formula  symmetry  system  method  remark  result  measured
rhombohedral Na3SI  R3  at the lattice parameters of Ag3SI  GW (G₀W₀@PBE)  -  computed smallest direct gap 4.718 eV  -
tetragonal Ga3NAs2  I-4m2  -  r²SCAN  without LO-TO splitting  top zone-centre optical mode 452 cm-1  -
trigonal Hf4ZrNbN6  P3m1  biaxial ε∥ = +3%, (0001) plane  PBE  -  V/N 12.0 Å³ per atom  -
trigonal Ba4SrV5O14  P-3m1  -  r²SCAN  -  maximum site-projected spin moment 2.240 Bohr magnetons  -
Ca2SnSb  Amm2  -  LDA  -  incompressibility 44 GPa  -
orthorhombic niobium pentoxide (Nb2O5)  Pmm2  -  MACE-MPA-0 (machine-learned potential)  -  V/N 13.1 Å³ per atom  Nb2O5 (C2/c): volume = 11.91 Å³/atom (diffraction)
trigonal SnC5Si2  P3m1  -  PBE  -  computed band-gap energy 0.00 eV  -
orthorhombic hafnium monosilicide (HfSi)  Cmmm  -  PBE  -  density of states within about 0.2 eV of the Fermi energy 0.379 states/eV per atom; mean magnitude of the group velocity on the Fermi surface 5.503 10⁵ m/s  -